| formula | symmetry | method | remark | result | lab value |
|---|---|---|---|---|---|
| xenotime-type scandium orthophosphate | - | GGA-PBEsol | doubtful | electron effective mass m* 2.41 m₀ | - |
| L10 iron platinum | - | GGA-PBEsol | - | magnetization M 1.60 μ_B/atom | net moment 1.7 μB/atom |
| vanadium(II) sulfide (VS) | Pnma, orthorhombic | r²SCAN | - | distance from sulfur to the furthest atom in its first coordination sphere 2.521 Å | - |
| GaInMgSe4 | R3m, rhombohedral | SevenNet-l3i5 (machine-learned potential) | - | G_Hill 9.89 GPa; polycrystalline Young's modulus (Hill) 26.09 GPa; elastic modulus C11 57.91 GPa; elastic modulus C12 28.99 GPa; elastic modulus C13 11.04 GPa; elastic modulus C33 25.17 GPa | - |